Comparing methods with experiment: lattice constant c

KBC4N4 (I41/a). Calculations give 14.19 Å with r2SCAN. In the lab it is 14.21 Å (tetragonal).

SrHgPb (P63mc). Calculations give 8.303 Å with r2SCAN. Experiment gives 8.172 Å (cell quoted from ICSD entry 602710).

RhPdO2 (R-3m). Calculations give 18.09 Å with r2SCAN. Measurements give 18.096 Å (295 K, powder X-ray diffraction), 18.083 Å (powder X-ray diffraction) and 18.101 Å (single crystal, 295 K, single-crystal X-ray diffraction).

KAs4O6I (P6/mmm). Calculations give 9.488 Å with HSE06, 9.144 Å with PBEsol and 9.265 Å with r2SCAN. In the lab it is 9.157 Å (diffraction) and 9.169 Å (diffraction).

CeAuSn (P63mc). Calculations give 7.642 Å with PBE and 7.402 Å with PBEsol. Measurements give 7.716 Å (diffraction).

EuGaGe (P63/mmc). Calculations give 17.06 Å with PBEsol. In the lab it is 18.041 Å (292 K, diffraction).

KPrO2 (R-3m). Calculations give 18.49 Å with PBEsol. Experiment gives 18.65 Å.

URuSn (P-62m). Calculations give 3.957 Å with PBEsol. Measurements give 3.961 Å (Fe2P type, X-ray diffraction).

Fe3B7O13Cl (R3c). Calculations give 21 Å with r2SCAN. Experiment gives 21.05 Å (diffraction) and 21.065 Å (congolite).

Ba2TmCu3O6 (P4/mmm). Calculations give 11.83 Å with PBEsol. In the lab it is 11.788 Å (tetragonal, oxygen-deficient).

Th3Al2 (P4/mbm). Calculations give 3.731 Å with r2SCAN. In the lab it is 4.217 Å (U3Si2 type).

InI3O9 (P63). Calculations give 5.511 Å with PBE. In the lab it is 5.266 Å (293 K, diffraction).

Ge (P43212). Calculations give 7.162 Å with PBE, 7.101 Å with r2SCAN and 6.995 Å with PBEsol. Experiment gives 6.98 Å (γ, tP12, metastable, decompressed from β-Ge), 6.98 Å (ST12 tetragonal (Ge-III), powder XRD) and 6.969 Å (simple tetragonal st12 (Ge-III), X-ray diffraction).

SmCo4B (P6/mmm). Calculations give 6.82 Å with PBE. In the lab it is 6.861 Å (CeCo4B type, 298 K) and 6.89 Å.

SrZnSi (P63/mmc). Calculations give 9.039 Å with r2SCAN and 8.917 Å with PBEsol. Experiment gives 9.02 Å (Ni2In type, X-ray diffraction).

matlockite-type BaFI (P4/nmm). Calculations give 8.037 Å with r2SCAN, 8.388 Å with PBE and 7.897 Å with PBEsol. Measurements give 7.962 Å (PbFCl type, single crystal, X-ray diffraction) and 7.977 Å (PbFCl type).